First-principles data

formula  space group  system  functional  remark  result  observed
Co2FeGa  Cmcm  -  revTPSS  -  net spin moment 1.25 Bohr magnetons per atom  Co2FeGa (Heusler): saturation moment per atom = 1.26 μB
orthorhombic ReFeSi  Ama2, orthorhombic  -  r2SCAN  -  mass density 12.59 g/cm^3; decomposition energy (negative if stable) 92 meV per atom; cohesive energy (E_coh) 5.79 eV atom⁻¹; electronic DOS g(EF) 0.63 per eV per atom  -
TiCr3Al2  P-3m1  (01-11) surface  r2SCAN  -  surface energy 1.95 J/m²  -
triclinic Sn₂VO₃(BO₃)  P1̄, triclinic  -  r2SCAN+rVV10  -  mass density 5.56 g/cm^3; decomposition energy (negative if stable) 24 meV per atom; cohesive energy (E_coh) 5.72 eV atom⁻¹  -
trigonal HfTi₈PbSi₂C₆  P3̄m1, trigonal  -  r2SCAN  -  ΔEf -0.87 eV atom⁻¹  -
monoclinic magnesium silicon phosphide (MgSiP₂)  P2₁/c, monoclinic  -  r2SCAN  -  computed minimum direct band gap 1.09 eV  MgSiP2 (chalcopyrite, I-42d): band gap = 2.34 eV (UV-vis-NIR transmittance)
orthorhombic Ca₃Fe₂B₄C₄AsP  Aea2, orthorhombic  -  r2SCAN  -  K0 109 GPa  -
monoclinic Ca₅Zr₃Ge₆SiTeO₂₈  Pm, monoclinic  -  r2SCAN  -  mass density 5.29 g/cm^3  -
NdPd4H4  I4/m  -  r2SCAN+rVV10  4f levels left out  computed Eg 0.00 eV  -
hexagonal Sr₅GeP₂  P6₃/mmc, hexagonal  -  r2SCAN  -  net spin moment 0.00 Bohr magnetons per atom  -
monoclinic Na₄MgWO₆  C2/c, monoclinic  -  r2SCAN+rVV10  -  ΔEf -2.33 eV atom⁻¹  -
BP3N6  P1  -  r2SCAN  -  K0 168 GPa  -
triclinic RbInGeCl₆  P1̄, triclinic  -  r2SCAN  -  ΔEf -1.45 eV atom⁻¹  -
Li8GeO3N2  I-4m2  -  r2SCAN  -  V/N 8.4 Å³/atom  -
trigonal Sc₃Co₄Pd₂In₃  P3̄m1, trigonal  (011̄3) surface plane  r2SCAN  -  work function φ 3.88 eV  -
Mg3Be13N11  P63/mmc  (0001) surface  PBEsol  -  surface energy 1.41 J/m²  -
MgTi2Se3  P63/mmc  (10-10) surface  r2SCAN  -  work function φ 3.79 eV  -
triclinic Ca₂LaYMg₂Ta₂O₁₂  P1, triclinic  -  r2SCAN  -  ΔEf -3.41 eV atom⁻¹  -
Hf3TaFe8  P3m1  double counting: fixed, kelvin: 600  r2SCAN+DMFT at 600 K with a fixed double counting, paramagnetic  -  gap in the paramagnetic DMFT spectral function 0.0 eV  -
monoclinic Ge₃Se₄  C2/m, monoclinic  -  r2SCAN+rVV10  -  V/N 26.9 Å³/atom  -
orthorhombic ScGa₃N₄  Pmn2₁, orthorhombic  -  r2SCAN  -  mass density 5.33 g/cm^3; decomposition energy (negative if stable) 112 meV per atom; cohesive energy (E_coh) 4.89 eV atom⁻¹  -
monoclinic Zn₃Ti₂N₄  P2₁/c, monoclinic  -  r2SCAN  -  ΔEf -0.90 eV atom⁻¹  -
rhombohedral Sc₃RhO₆  R3̄, rhombohedral  (213̄1) surface plane  r2SCAN+rVV10  may be polar  surface energy 1.80 J/m²  -
Ca2ZrO4  Cmmm  no spin  r2SCAN  -  V/N 15.2 Å³/atom  -